DFT results

compound & symmetry & case & expt. & functional & remark & result \\
\hline
Co₂FeGe₄ & C2/m & +2.4% biaxial strain in the (001) plane & - & PBEsol & - & net spin moment 0.1 μB/atom \\
Cu₃ScO₆ & Cmmm & -1% uniaxial strain along [010] & - & optB88-vdW & - & DOS within ~0.2 eV of EF 0.672 states/eV per atom \\
CoPt4 & R-3m & spins 120° spiral & - & LDA & - & largest atomic spin magnetic moment 1.706 μB; ΔE with respect to the parallel-spin start 249.1 meV per Co atom \\
C₅H₅NO₃S & P2₁/c & at 2 GPa & - & r2SCAN+D3(BJ) & without LO-TO splitting & top zone-centre optical mode 3284 cm⁻¹ \\
Fe₃Ir₄Co & I4/mmm & - & - & PBEsol+SOC & - & net spin moment 0.8 μB/atom \\
NiCuRb₂Cl₆ & P-3m1 & +1% biaxial strain in the (0001) plane & - & r2SCAN & - & perpendicular strain ε⊥ along the (0001) normal -0.262 % \\
Al₃Ag₃Co₂ & P4/mmm & at 7.5 GPa & - & PBEsol & - & net spin moment 0.1 μB/atom \\
Pt₇Mn & Cmmm & +0.75% biaxial strain in the (001) plane & - & SevenNet-l3i5 (machine-learned potential) & - & energy difference ΔE with respect to the unstrained lattice 1.084 meV/atom; average in-plane stress (tensile positive) 1.496 GPa \\
BaCa2ZnSi2O8 & P-3m1 & - & - & r2SCAN & - & electron effective mass m* 0.42 m0 \\
IrSc₂ & I4/mcm & - & - & LDA (VWN) & - & DOS within ~0.2 eV of EF 1.232 states/eV per atom \\
Ag2Cu3CoSn2 & Pm & at 6 GPa & - & PBEsol & - & atomic volume 14 Å3/atom \\
HgSnSeTe & Amm2 & - & - & rVV10 & - & atomic volume 30 Å3/atom \\
ScCaS₂ & R-3m & - & - & PBEsol & - & elastic constant C13 55.65 GPa; elastic constant C33 142.4 GPa; elastic constant C44 72.88 GPa; νH 0.224; longitudinal wave speed cL in a polycrystal 7.025 km/s; shear sound speed (polycrystalline) 4.190 km/s \\
Ca2LiIn3Al4 & P-4m2 & - & - & mBEEF & - & ΔEf -0.3 eV/atom \\
CsCr5S8 & C2/m & at 0.5 GPa & - & OFR2 & - & largest atomic spin magnetic moment 2.987 μB \\
Cd3HgTe4 & Amm2 & - & Cd0.75Hg0.25Te (alloy, F-43m): optical gap = 1.15 eV (film, electrodeposited as x = 0.72, annealed at 300 C with Hg loss, optical absorption) & r2SCAN & - & theoretical VBM–CBM gap 0.6 eV \\
VNi₂AgS₄ & P-42m & - & - & v2-sregTM & doubtful: the average over energy may be far from the value at the Fermi level itself, and can even change the other way & DOS within ~0.2 eV of EF 0.607 states/eV per atom \\
gamma-trigermanium tetranitride & - & -2.4% biaxial strain in the (110) plane & - & PBEsol+D3 & - & electron effective mass m* 0.34 m0 \\
InGa₂AgSc₄ & R-3m & at 16 GPa & - & v2-sregTM & - & theoretical VBM–CBM gap 0.0 eV \\
CrPdSe₄ & P2/m & - & - & r2SCAN+rVV10 & - & crystal density 6.458 g cm⁻³; mean distance to the closest neighbouring atom 2.499 Å; a 5.266 Å; unit-cell parameter b 3.689 Å; cell parameter along the c axis 6.277 Å; lattice parameter β (conventional cell) 90.05 deg \\
Y₂SrH₈ & P4/mmm & - & - & r2SCAN & - & bulk modulus B0 43 GPa \\
Pt3Ag2Cu2 & I4mm & - & - & SevenNet-0 (machine-learned potential) & - & ΔEf 0.0 eV/atom \\
PtAl & R-3m & - & - & r2SCAN & - & elastic constant C13 140.2 GPa; elastic constant C33 398.4 GPa; elastic constant C44 78.43 GPa; νH 0.353; longitudinal wave speed cL in a polycrystal 4.702 km/s; shear sound speed (polycrystalline) 2.239 km/s \\
γ′-tetracobalt nitride & - & at 16 GPa & Co4N (Pm-3m): ordered moment = 1.48 μB (film, for Co, 300 K, XMCD) & SCAN & - & DOS within ~0.2 eV of EF 0.937 states/eV per atom; spin polarization ratio near the Fermi energy -78.48 %; largest atomic spin magnetic moment 2.038 μB \\
HgPtSr₂ & R3m & - & - & HSE06 & - & ΔEf -0.6 eV/atom \\
In₃Pd₂ & P-3m1 & - & - & BEEF-vdW & - & theoretical VBM–CBM gap 0.0 eV \\
Al₃FeSc₄ & P4/mmm & +0.8% biaxial strain in the (001) plane & - & PBEsol+DMFT & - & largest screened d-shell local moment in the paramagnetic phase 0.237 μB; largest unscreened (instantaneous) d-shell local moment 1.696 μB; mass enhancement factor 1.083 \\
Fe2Co3PtNi2 & Pmm2 & - & - & r2SCAN & - & DOS within ~0.2 eV of EF 0.573 states/eV per atom; spin polarization ratio near the Fermi energy -50.00 %; Voigt–Reuss–Hill shear modulus 83.20 GPa; E_VRH 220.5 GPa; largest atomic spin magnetic moment 3.137 μB; νH 0.325 \\
W₅Ta₂Ti & Pm & - & - & r2SCAN+SOC & - & DOS within ~0.2 eV of EF 0.813 states/eV per atom \\
C12H16NiO2S8 & P-1 & at 2 GPa & - & evGW0@r2SCAN & - & theoretical VBM–CBM gap 1.7 eV \\
Sc2InS & R-3m & -3% uniaxial strain along [1-100] & - & WC & - & DOS within ~0.2 eV of EF 0.521 states/eV per atom; average vF 3.911 10⁵ m/s \\
SnUS & P4/nmm & - & - & MACE-MPA-0 (machine-learned potential) & - & Voigt–Reuss–Hill shear modulus 52.69 GPa; E_VRH 126.8 GPa; elastic constant C11 149.9 GPa; elastic constant C12 87.29 GPa; elastic constant C13 17.29 GPa; elastic constant C33 121.2 GPa \\